DFT results

Crystal & Symmetry & System & expt. & Theory & Remark & Result \\
\hline
trigonal FePtPd$_2$ & #156 & - & - & r2SCAN & - & magnetic moment per atom 1.0 μB per atom \\
trigonal NbMo$_2$SiC$_4$ & #156 & P3m1 ordering, 20% unlike pairs & - & PBEsol & - & volume 12 Å³ per atom \\
hexagonal Mg$_3$S$_2$Se & #186 & - & - & PET-OMat-S (machine-learned potential) & - & E$_{form}$ -1.4 eV per atom \\
monoclinic SbInO$_3$ & #8 & - & - & MACE-MPA-0 (machine-learned potential) & - & volume 17 Å³ per atom \\
rhombohedral Hg$_2$Cd$_3$Te$_5$ & #160 & (11-20) plane strained biaxially by -1% & - & BLYP+D3(BJ) & - & strain energy per atom 0.949 meV/atom; mean in-plane normal stress in the tension-positive convention -0.495 GPa \\
rhombohedral Hf$_2$GaC & #160 & external pressure of 6 GPa & - & SCAN+rVV10 & - & calculated band gap E$_g$ 0.0 eV \\
tetragonal V$_2$FeNi$_3$ & #123 & - & - & HSE06 & - & density of states within about 0.2 eV of the Fermi energy 0.504 states/eV per atom; spin polarization near the Fermi level -2.35 %; largest local spin magnetic moment μ$_{spin}$ 3.245 μ_B \\
tetragonal ZrS & #129 & (110) plane strained biaxially by +3% & unstrained ZrS (P4/nmm): a = 3.55, c = 6.31 Å (diffraction) & r2SCAN & - & unit cell dimension a 3.636 Å; c-axis length 5.727 Å; calculated density 5.411 g cm⁻³; nearest-neighbor distance averaged over all atoms 2.605 Å; minimum first-shell distance around S 2.605 Å; longest center-to-vertex distance in the S coordination polyhedron 3.017 Å \\
monoclinic Ni$_5$InCu$_4$Bi$_2$ & #8 & - & - & MACE-MPA-0 (machine-learned potential) & without LO-TO splitting & highest optical phonon frequency at Γ 195 cm⁻¹ \\
orthorhombic ZrTaMo$_2$S$_8$ & #25 & (010) plane strained biaxially by +2% & - & r2SCAN & - & density of states within about 0.4 eV of the Fermi energy 0.494 states/eV per atom \\
Ru2Al2Co & R3m & on the lattice of Ru2Rh2Co & - & r2SCAN & - & density of states within about 0.2 eV of the Fermi energy 0.660 states/eV per atom; spin polarization near the Fermi level -8.83 %; largest local spin magnetic moment μ$_{spin}$ 1.599 μ_B \\
trigonal Sn$_2$Pb$_2$SSe$_3$ & #156 & - & - & PBEsol & - & hole effective mass (harmonic mean over directions) 0.214 m0 \\
triclinic C$_{18}$H$_{12}$Br$_4$ & #2 & external pressure of 8 GPa & - & rVV10 & - & volume 10 Å³ per atom \\
rhombohedral Sr$_3$Rh$_7$Cu$_2$ & #166 & - & - & AM05 & doubtful: it includes the strain energy of another functional's geometry & E$_{form}$ -0.1 eV per atom \\
hexagonal VPtAl & #194 & - & - & vdW-DF-cx & - & volume 14 Å³ per atom \\
Ag2SnSiTe4 & P1 & - & - & PBEsol & - & volume 30 Å³ per atom \\